zinc-blende mercury selenide in No. 216 | rev-vdW-DF2 | bulk modulus 46 GPa; vs observed: bulk modulus 51.6 GPa (zinc blende, high-pressure elastic constant measurement)